Simulation summary

monoclinic In₅N₂PAs₂ (No. 8), neutral missing As atom (site 1 of 2), 30-atom cell / DFT (LDA) / N(E) within ~0.4 eV of E_F: 0.179 states/eV per atom
L12 FePd3 (Pm-3m) / r2SCAN+rVV10 / N(E) within ~0.4 eV of E_F: 0.719 states/eV per atom / spin polarization P close to the Fermi level: -42.47 % / largest local spin magnetic moment μ_spin: 3.585 μB; vs lab value: ordered moment 3 μB (for Fe, neutron diffraction)
AgAuS2 (C2/m), neutral Ag interstitial, 36-atom cell / DFT-PBEsol (remark: doubtful: it relaxed to a cell whose proportions differ from the given one's by over 8%) / N(E) within ~0.4 eV of E_F: 0.217 states/eV per atom
orthorhombic VW₅Mo₆ (No. 71) / MS0 / N(E) within ~0.4 eV of E_F: 0.475 states/eV per atom
Pt3Cu2 (P4/m), neutral Pt vacancy (next to 6 Cu and 6 Pt), 30-atom cell / HSEsol / N(E) within ~0.4 eV of E_F: 0.543 states/eV per atom
tetragonal V₃As₂ (No. 83) / DFT-PBEsol / N(E) within ~0.4 eV of E_F: 0.813 states/eV per atom / spin polarization P close to the Fermi level: 9.33 % / largest local spin magnetic moment μ_spin: 0.904 μB
NbTi3O8 (C2/m), neutral Ti vacancy (site 2 of 2), 36-atom cell / DFT-HSE06 / N(E) within ~0.4 eV of E_F: 0.187 states/eV per atom
orthorhombic Ir₄AgCu (No. 38) / DFT-PBEsol / N(E) within ~0.4 eV of E_F: 1.186 states/eV per atom
tetragonal Ca₃Mg₄Sc (No. 123) / DFT (LDA) / N(E) within ~0.4 eV of E_F: 0.920 states/eV per atom
monoclinic Y₃Ir₇B₂ (No. 12) / DFT-r2SCAN / N(E) within ~0.4 eV of E_F: 0.705 states/eV per atom
D022 VAl₃, Ga substitutional on Al (site 1 of 2), 1 in 27 / r2SCAN+SOC / N(E) within ~0.4 eV of E_F: 0.246 states/eV per atom
rhombohedral Mo₂O₃ (No. 167) / DFT-r2SCAN / N(E) within ~0.4 eV of E_F: 0.161 states/eV per atom
tetragonal Ir₈In (No. 139), Cu substitutional on Ir (next to 2 In and 10 Ir), 1 in 24 / DFT-PBEsol / N(E) within ~0.4 eV of E_F: 1.111 states/eV per atom
monoclinic VPt₃SSe₇ (No. 6), neutral Se-on-Pt antisite defect (site 3 of 3), 24-atom cell / r2SCAN+D3(BJ) / N(E) within ~0.4 eV of E_F: 0.341 states/eV per atom / spin polarization P close to the Fermi level: 41.17 % / net spin magnetisation per cell: 3.13 μB / largest local spin magnetic moment μ_spin: 1.675 μB
MgTiCu4 (F-43m), neutral Ti vacancy, 24-atom cell / DFT-r2SCAN / N(E) within ~0.4 eV of E_F: 0.615 states/eV per atom
cubic TiRh₃ (No. 221), Pt substitutional on Ti, 1 in 8 / BEEF-vdW / N(E) within ~0.4 eV of E_F: 0.969 states/eV per atom